Calculated properties

In4AlP3Sb2 (No. 44) by HISS -> computed energy gap 1.1 eV
IrRu3 (No. 194) by HSE -> computed energy gap 0.0 eV
K2Li2STe (No. 99) by HSE -> computed energy gap 3.3 eV
Ba2SbBr (R-3m) by WC -> computed energy gap 0.9 eV
SrFe2Sb2 (No. 164), on the lattice of SrMn2Sb2 by HSE (remark: doubtful: it relaxed to a cell whose proportions differ from the given one's by over 8%) -> computed energy gap 0.0 eV
TaNbAsN (Pmm2) by LDA -> computed energy gap 0.0 eV
CuAu-ordered copper gallium sulfide (No. 115) by GGA-PBEsol (remark: doubtful: two programs disagree under PBEsol) -> computed energy gap 0.5 eV; vs experiment: CuGaS2 (chalcopyrite, I-42d): band gap 2.43 eV
Rh3NiGa2 (No. 164), +2.25% shear strain between [0001] and [11-20] by r²SCAN -> computed energy gap 0.0 eV
AgZrRuRh (No. 216), on the lattice of MgZrRuRh by rSCAN -> computed energy gap 0.0 eV
Mg2GaBiO6 (R3), -4.5% biaxial strain in the (10-10) plane, other dimensions held by HSE -> computed energy gap 3.4 eV
VFe3 (No. 139) by r²SCAN (remark: doubtful) -> computed energy gap 0.0 eV
PtO2F2 (No. 2) by DD-r2SCANH -> computed energy gap 2.9 eV